First-principles data

r2SCAN+D3(BJ) gives 1T-zirconium ditelluride in P3̄m1 ([112̄0] axis strained uniaxially by +1%) (remark: without LO-TO splitting) a highest optical phonon frequency at Γ of 216 1/cm. rVV10 gives montroydite (HgO) in Pnma (remark: without LO-TO splitting) a highest optical phonon frequency at Γ of 534 1/cm. SevenNet-l3i5 (machine-learned potential) gives BaZn₄Ge₂Si in P4/mmm (remark: without LO-TO splitting) a highest optical phonon frequency at Γ of 213 1/cm. PBEsol gives Sr₂AuO₂Br in R3̄m (remark: without LO-TO splitting) a highest optical phonon frequency at Γ of 596 1/cm. r2SCAN gives Sn₃Si₇ (tin silicide) in I4̄m2 ([110] axis strained uniaxially by -3%) (remark: without LO-TO splitting) a highest optical phonon frequency at Γ of 474 1/cm. HISS predicts that WRh in Pmma (remark: without LO-TO splitting) has a highest optical phonon frequency at Γ of 226 1/cm. PET-OMat-S+D3(BJ) (machine-learned potential) gives KInSe₂ (potassium indium selenide) in I4̄m2 (remark: without LO-TO splitting) a highest optical phonon frequency at Γ of 225 1/cm. r2SCAN predicts that Ga₂AlPAs₂ in Imm2 (remark: without LO-TO splitting) has a highest optical phonon frequency at Γ of 419 1/cm. PBEsol predicts that rhombohedral double perovskite Ba₂BiSbO₆ (+2% isotropic strain within the (0001) plane) (remark: without LO-TO splitting) has a highest optical phonon frequency at Γ of 630 1/cm. PBEsol predicts that hafnium silicate in I4₁/amd (+1% isotropic strain within the (100) plane) (remark: without LO-TO splitting) has a highest optical phonon frequency at Γ of 985 1/cm. As measured, unstrained HfSiO4 (I41/amd) has a highest zone-centre phonon of 1018 cm⁻¹ (Raman spectroscopy). optB88-vdW gives LaHI₂ in P6₃/mmc (remark: without LO-TO splitting) a highest optical phonon frequency at Γ of 882 1/cm. r2SCAN predicts that Cu₂HgO₄ (copper mercury oxide) in I4₁/amd (remark: without LO-TO splitting) has a highest optical phonon frequency at Γ of 650 1/cm. PBEsol predicts that MgCuP (magnesium copper phosphide) in F4̄3m (remark: without LO-TO splitting) has a highest optical phonon frequency at Γ of 336 1/cm. GFN1-xTB (tight binding) gives Ti₂Se₃ (titanium selenide) in R3̄c (+1% (0001) biaxial strain, out-of-plane dimension fixed) (remark: without LO-TO splitting) a highest optical phonon frequency at Γ of 255 1/cm. vdW-DF gives hydrogen in Pa3̄ (at a pressure of 3 GPa) (remark: without LO-TO splitting) a highest optical phonon frequency at Γ of 4387 1/cm. As measured, H2 (P63/mmc) at ambient pressure has a highest zone-centre phonon of 4150 cm⁻¹ (coherent Raman spectroscopy of the Q1(0) vibron). PBEsol predicts that Na₂CdSiS₂Se₂ in Fmm2 (remark: without LO-TO splitting) has a highest optical phonon frequency at Γ of 488 1/cm. MACE-MPA-0 (machine-learned potential) predicts that super-Cmcm indium antimonide ([001] axis strained uniaxially by +1.2%) (remark: doubtful: it relaxed to a cell whose proportions differ from the given one's by over 8%; without LO-TO splitting) has a highest optical phonon frequency at Γ of 132 1/cm. When unstrained InSb (F-43m) is measured, the highest zone-centre phonon is 184.8 cm⁻¹. PET-OMat-S (machine-learned potential) predicts that Ta2Mo in Fmmm (remark: without LO-TO splitting) has a highest optical phonon frequency at Γ of 190 1/cm. CAM-B3LYP predicts that Ba₂NaAuO₄ (barium sodium gold oxide) in P4/mmm (remark: without LO-TO splitting) has a highest optical phonon frequency at Γ of 630 1/cm. PBEsol predicts that intermetallic TaRu₂Ag in I4̄m2 (remark: without LO-TO splitting) has a highest optical phonon frequency at Γ of 228 1/cm. HSE06 gives MgAuZn2 in I4/mmm (remark: without LO-TO splitting) a highest optical phonon frequency at Γ of 261 1/cm. PBEsol gives Cd₅ZnSeS₃Te₂ in Cm (-3% (010) biaxial strain, out-of-plane dimension fixed) (remark: without LO-TO splitting) a highest optical phonon frequency at Γ of 321 1/cm. r2SCAN gives HgZn₅S₆ (mercury zinc sulfide) in P3m1 (remark: without LO-TO splitting) a highest optical phonon frequency at Γ of 341 1/cm. PET-MAD-S 1.6 (machine-learned potential) gives CdHg₃Se₄ (cadmium mercury selenide) in R3m (at a pressure of 0.5 GPa) (remark: without LO-TO splitting) a highest optical phonon frequency at Γ of 185 1/cm. PBEsol predicts that MoPdGeSi in Pmn2₁ (remark: without LO-TO splitting) has a highest optical phonon frequency at Γ of 390 1/cm. MACE-MPA-0 (machine-learned potential) predicts that intermetallic MgRuGa in Pmmm (remark: without LO-TO splitting) has a highest optical phonon frequency at Γ of 271 1/cm. PBEsol gives MgBi2O6 in P42/mnm (+3% uniaxial strain along [001]) (remark: without LO-TO splitting) a highest optical phonon frequency at Γ of 633 1/cm. r2SCAN gives TiAgZnAl in Pmmm (remark: without LO-TO splitting) a highest optical phonon frequency at Γ of 337 1/cm. HISS+SOC gives intermetallic Ba₂SrIn in P4/mmm (remark: without LO-TO splitting) a highest optical phonon frequency at Γ of 88 1/cm. PBEsol gives intermetallic Zr₂AgIn in Pmmm (remark: without LO-TO splitting) a highest optical phonon frequency at Γ of 212 1/cm. r2SCAN predicts that intermetallic VNb₂W₃ in P4/mmm (remark: without LO-TO splitting) has a highest optical phonon frequency at Γ of 306 1/cm. PET-OMat-S (machine-learned potential) predicts that intermetallic YZrAl₄ in F4̄3m (remark: without LO-TO splitting) has a highest optical phonon frequency at Γ of 432 1/cm.